{"compound": "Ti₃NbP₅", "space_group": "R3m, #160", "method": "r2SCAN+rVV10", "net magnetization [Bohr magnetons per atom]": 0.00}
{"compound": "MgVSiO₄(111) slab", "space_group": "P4₁22, #91", "method": "r²SCAN", "specific surface energy [J/m2]": 1.93}
{"compound": "Zr₆MnTe₂", "space_group": "P6̄2m, #189", "method": "r²SCAN", "net magnetization [Bohr magnetons per atom]": 0.26}
{"compound": "ZrMnAu₂", "space_group": "P4/mmm, #123", "method": "r²SCAN", "computed energy gap [eV]": 0.00}
{"compound": "SrVO₃F", "space_group": "P2₁/m, #11", "method": "r²SCAN", "density [g/cm^3]": 3.77, "energy above the convex hull of competing phases [meV/atom]": 28, "cohesive energy E_c [eV/atom]": 5.79}
{"compound": "Fe₆CoRu₂Rh₂Ga", "space_group": "P2/m, #10", "method": "r²SCAN", "net magnetization [Bohr magnetons per atom]": 1.96}
{"compound": "WNiCu₂", "space_group": "Pmm2, #25", "method": "r²SCAN", "computed energy gap [eV]": 0.00}
{"compound": "Ba₃RuP₃", "space_group": "P1, #1", "method": "r²SCAN", "volume [Å^3/atom]": 28.2}
{"compound": "TiNb5Mn9Sn5", "space_group": "I-4", "method": "r²SCAN", "net magnetization [Bohr magnetons per atom]": 1.28}
{"compound": "Pd5As3", "space_group": "Pmm2", "method": "r2SCAN+rVV10", "ΔH_f [eV/atom]": -0.33}
{"compound": "NiCu₆Sn", "space_group": "Pmmn, #59", "system": "ISPIN = 1", "method": "r²SCAN", "ΔH_f [eV/atom]": -0.04}
{"compound": "Co₃IrPt₂", "space_group": "P4/mmm, #123", "method": "r²SCAN", "ΔH_f [eV/atom]": -0.06}
{"compound": "half-Heusler MnAuSn", "measured": "saturation moment per atom 1.267 μB (saturation magnetisation)", "method": "r²SCAN", "net magnetization [Bohr magnetons per atom]": 1.40}
{"compound": "barium manganite", "space_group": "Pm3̄m, #221", "measured": "BaMnO3 (β, hexagonal, P63/mmc): density 6.07 g/cm³ (pycnometry)", "method": "r2SCAN+U", "density [g/cm^3]": 6.69}
{"compound": "W2Mo2CH2", "space_group": "Pbam", "system": "(010) surface", "method": "r²SCAN", "specific surface energy [J/m2]": 2.25}
{"compound": "Sr₂IrO₃", "space_group": "Immm, #71", "method": "r²SCAN", "volume [Å^3/atom]": 15.1}